First-principles data

Crystal	Space group	experiment	Theory	Remark	Atomic volume [Å³/atom]
AgZnGaS3	Cm	-	SevenNet-0 (machine-learned potential)	-	21.5
Ba4Ge9SiSn2	Cm	-	PET-MAD-S 1.6 (machine-learned potential)	-	26.4
Al2FeMn2Ti2V	P-4m2	-	DFT (PBEsol)	doubtful	13.0
Ba3LaSr4Zn2	Amm2	-	SevenNet-l3i5 (machine-learned potential)	-	46.4
WCoRh7	Fmm2	-	r2SCAN meta-GGA	-	13.7
W2S3Te	C2/m	-	PET-MAD-S 1.6+D3(BJ) (machine-learned potential)	-	19.8
Co4CuTi5	P4/mmm	-	DFT (PBEsol)	-	12.9
PtRu6Ta5	Immm	-	DFT (PBEsol)	-	15.3
CoNi2RhRu	Cm	-	DFT (PBEsol)	-	11.6
LaSbO4	C2/c	-	SevenNet-0+D3(BJ) (machine-learned potential)	-	14.0
Co3Ni4Pt2	C2/m	-	SevenNet-l3i5 (machine-learned potential)	-	12.0
Be2MgP2	P-3m1	-	DFT (PBEsol)	-	14.1
C4Si2TaW	Cm	-	PET-MAD-S 1.6 (machine-learned potential)	-	11.8
SSnTe	Pmc2_1	-	r²SCAN+D3(BJ)	-	27.8
AgAuCa6	I4/mmm	-	r2SCAN meta-GGA	-	33.0
MoS2Te2W	Pm	-	rVV10	-	22.7
Ag4CaZn2	I4/mmm	-	r²SCAN+rVV10	-	18.0
Co2TaV3	Fmm2	-	HSEsol	-	12.7
Cs2La2SSeTe2	Pm	-	HSE06 hybrid DFT	-	38.8
S8SiZr3	P-3m1	-	rVV10	-	22.0
Ti2Al	Pnma	-	DFT (PBEsol)	-	16.2
Hf2PtRe	Cmmm	-	DFT (PBEsol)	-	17.4
AlCY	Cmcm	-	DFT (PBEsol)	-	16.0
2H-BaNiO3	P63/mmc	volume 13.20 Å³/atom (diffraction)	r²SCAN+rVV10	-	13.0